compound  symmetry  theory  result  observed
SrTh4O9  #82  HSE06  calculated Eg (direct) 4.95 eV  -
cesium hexaiodohafnate  #225  HSE06  calculated Eg (direct) 3.02 eV  -
Li2MnO3  #166  r2SCAN+U  calculated Eg (direct) 2.42 eV  Li2MnO3 (C2/m): optical gap = 2.03 eV (roughly, at an unstated temperature, from the optical absorption edge)
Ca3Mg5Si4O16  #6  r2SCAN  calculated Eg (direct) 5.43 eV  -
Al3SbSe4  P21/m  r2SCAN+rVV10  calculated Eg (direct) 1.12 eV  -
K2CaPbO4  C2/m  r2SCAN  calculated Eg (direct) 1.95 eV  -
defect chalcopyrite cadmium aluminum sulfide  -  r2SCANh  calculated Eg (direct) 4.10 eV; density ρ 3.08 g/cm3; energy relative to competing phases -43 meV per atom  band gap = 3.82 eV (single crystal, 295 K, transmittance and reflectance), density = 3.06 g/cm³ (thiogallate)
tetragonal TlInSe2  I4/mcm  HSE06  calculated Eg (direct) 1.21 eV  smallest direct gap = 1.36 eV (TlSe type, single crystal, forbidden direct transition, extrapolated to zero pressure, optical absorption)
Na3AgS2  #72  HSE06  calculated Eg (direct) 3.55 eV  -
Tl4(OCN)Cl3  #99  HSE06  calculated Eg (direct) 3.20 eV  -
TiBAsO6  #46  HSE06  calculated Eg (direct) 5.41 eV; density ρ 3.30 g/cm3; energy relative to competing phases 46 meV per atom  -
Ba2BiInTe5  Cmc21  HSE06  calculated Eg (direct) 1.48 eV  -
NaGeCl3  #62  HSE06  calculated Eg (direct) 4.77 eV  -
CsTlHgF6  #149  HSE06  calculated Eg (direct) 4.39 eV  -
YAgTe2  #166  r2SCAN  calculated Eg (direct) 2.05 eV  -
BaGeF6  Fm-3m  PBE  calculated Eg (direct) 6.13 eV  -
Na2CdSe2  #72  HSE06  calculated Eg (direct) 2.19 eV  -
SrMnTc2O6  #26  r2SCAN+U  calculated Eg (direct) 1.32 eV  -
LiLaSiS4  #40  HSEsol  calculated Eg (direct) 3.50 eV; density ρ 3.37 g/cm3; energy relative to competing phases -22 meV per atom  band gap = 3.71 eV
Na2MnH2O  #14  HSE06  calculated Eg (direct) 3.21 eV  -
CsMnBr4  #148  r2SCAN+U  calculated Eg (direct) 0.59 eV  -
K5TlO4  #59  r2SCAN  calculated Eg (direct) 1.88 eV  -
SnGe9  I-4  HSE06  calculated Eg (direct) 0.50 eV  Ge0.9Sn0.1 (alloy, Fd-3m): smallest direct gap = 0.53 eV (film, 59 nm, 82 K, photovoltage spectroscopy)
NaEuCl3  #63  r2SCAN+rVV10  calculated Eg (direct) 1.18 eV  -